Computed values

Experiment gives bulk V2O5 (Pmmn) a smallest direct gap of 2.3 eV (powder, diffuse reflectance). HSE06+D3(BJ) predicts that a 2D sheet of V2O5 (space group P21/c) (1 layer thick) has a computed direct gap E_g,dir of 3.986 eV. DFT (r2SCAN) gives FrLuS2 (space group R-3m) a mean atomic volume of 28.6 Å³/atom. mBEEF predicts that the neutral point defect Vac_Nb in NbMoSi (space group Pnma) (24 atoms per supercell) has a DOS near E_F (about ±0.4 eV) of 0.576 states/eV per atom. HSE06+D3(BJ) predicts that the neutral point defect Li_i in TeBr4 (space group P-1) (30-atom simulation cell, Br-rich chemical potentials) (remark: doubtful: it includes the strain energy of another functional's geometry) has an E_form of -2.25 eV. optPBE-vdW predicts that the point defect Ni_Co in ZrCo2Zn (space group Fm-3m) (1/16 substitution) has a substitutional energy of -0.13 eV. BEEF-vdW gives FeAu2Zn (space group Fm-3m) a computed E_gap of 0.00 eV. HSE06+D3(BJ) predicts that a 2D sheet of TiVSn2S8 (space group P2/m) (2L) (remark: doubtful) has a computed E_gap of 0.92 eV. In experiments on the (110) surface of ZnTe (F-43m), the ionisation energy is 5.75 eV ((110) face). HSE06@PBE gives the (110) surface of ZnTe (space group F-43m) (8.6 Å film) an ionization energy of 5.69 eV. DFT (r2SCAN) gives the neutral point defect Vac_Zn (site 1 of 2) in Cd2Hg3Zn2Te7 (space group Cm) (42 atoms per supercell) a computed energy gap between occupied and unoccupied states of 0.000 eV. PET-MAD-S 1.6 (machine-learned potential) gives the neutral point defect Vac_Al in Zr3W3Al2C4 (space group P-3m1) (relative to the pure elements, supercell of 48 atoms) an E_form of 2.97 eV. MACE-MPA-0 (machine-learned potential) gives the point defect Bi_Sn in Ba2ZrSnO6 (space group Fm-3m) (1/4 substitution) a substitutional energy of 2.62 eV. r²SCAN+SOC predicts that the point defect Al_Ge (5-fold site) in LaNiGe3 (space group I4mm) (1/15 substitution) (remark: doubtful: it includes the strain energy of another functional's geometry) has a substitutional energy of -0.01 eV. GFN1-xTB (tight binding) gives GeSiC (space group Cm) a DOS near E_F (about ±0.4 eV) of 0.087 states/eV per atom. DD-r²SCANH predicts that the neutral point defect O_i in SrMg2Ti2O7 (space group Imm2) (24 atoms per supercell) has a computed widest band gap in the vicinity of the Fermi level of 4.664 eV and a computed energy gap between occupied and unoccupied states of 4.664 eV. DFT-PBEsol predicts that the (110) facet of ordered Ga0.5In0.5As (space group Pmc21) (7.2 Å slab) has an EA of 4.02 eV. hybrid DFT (HSE06) predicts that Li4Tl2ICl5 (space group I-42m) has a Debye temperature from elastic constants of 151.2 K. mBEEF predicts that the (110) facet of Al2SiTe (space group I-42d) (18.9 Å slab) (remark: doubtful: it includes the strain energy of another functional's geometry) has a surface energy per unit area of 0.74 J/m^2. hybrid DFT (HSE06) gives the (100) facet of BeCd4Te5 (space group Imm2) (8.9 Å slab) a computed direct gap E_g,dir of 2.410 eV. Experiment gives undoped GeBi4Te7 (P-3m1) a band gap of 0.21 eV (powder, temperature dependence of resistivity in the intrinsic region). hybrid DFT (HSE06) gives the point defect P_Bi (site 2 of 2) in GeBi4Te7 (space group P-3m1) (1/12 substitution) a computed widest band gap in the vicinity of the Fermi level of 0.879 eV and a computed energy gap between occupied and unoccupied states of 0.879 eV. r²SCAN+rVV10 gives Li substituting for Au in Sr2Pt3AuSi4 (space group P-4m2) (1 in 4) a DOS near E_F (about ±0.4 eV) of 0.402 states/eV per atom. DFT (r2SCAN) predicts that a neutral V vacancy in Ba2VN3 (space group Cmcm) (36-atom cell, from the pure elements) has an E_form of 11.68 eV. DFT (r2SCAN) gives the point defect Ir_Mg in MgCu2SiS4 (space group Pmn21) (1/4 substitution) a net spin magnetisation per cell of 1 μ_B and a maximum atom-resolved spin moment of 0.520 μ_B. r²SCAN+SOC predicts that the neutral point defect Vac_Ca (site 1 of 3) in Ca5Pd2Ge (space group Fmmm) (relative to the pure elements, supercell of 32 atoms) (remark: doubtful: it includes the strain energy of another functional's geometry) has an E_form of 1.06 eV. DFT (r2SCAN) predicts that the point defect O_N in Ca3WN3 (space group P63/m) (1/12 substitution) has a lattice parameter along the a axis of 7.543 Å, a cell parameter along the c axis of 5.112 Å, a mean separation between the doped site and its nearest neighbour (NN) of 2.110 Å and a ΔV/V (per-atom volumes) of 1.447 %. DFT-PBEsol gives the point defect B_C (site 1 of 3) in EuH2C2O6 (space group Amm2) (1/8 substitution) a net spin magnetisation per cell of 25 μ_B and a maximum atom-resolved spin moment of 6.250 μ_B. DFT (r2SCAN) gives a 2D sheet of AsSe2 (space group C2) (2L) (remark: doubtful) an EA of 3.61 eV. DFT (r2SCAN) predicts that the (010) facet of TaW2Mo4 (space group Cm) (7.9 Å slab) has a DOS near E_F (about ±0.2 eV) of 0.877 states/eV per atom. DFT (r2SCAN) gives the (100) surface of Ag2CdSiS4 (space group I-42m) (13.8 Å film) an ionization energy of 6.25 eV. hybrid DFT (HSE06) predicts that the (110) surface of CsCl2 (space group I4/mmm) (10.0 Å film) has an average nearest-neighbor distance ⟨d_NN⟩ of 2.779 Å, a slab thickness between the outermost nuclei of 6.838 Å and a minimum distance between any two atoms of 2.063 Å. PET-MAD-S 1.6 (machine-learned potential) predicts that ordered Ba0.5Sr0.5AuSn (space group Imm2) has a Debye temperature from elastic constants of 180.0 K. hybrid DFT (HSE06) predicts that tetragonal zircon BiVO4 (space group I41/amd) has a computed widest band gap in the vicinity of the Fermi level of 3.876 eV and a computed energy gap between occupied and unoccupied states of 3.876 eV. HISS+SOC gives ordered CdS0.8Se0.2 (space group I-4) a computed direct gap E_g,dir of 2.334 eV and a hole effective mass (harmonic mean over directions) of 0.381 mₑ.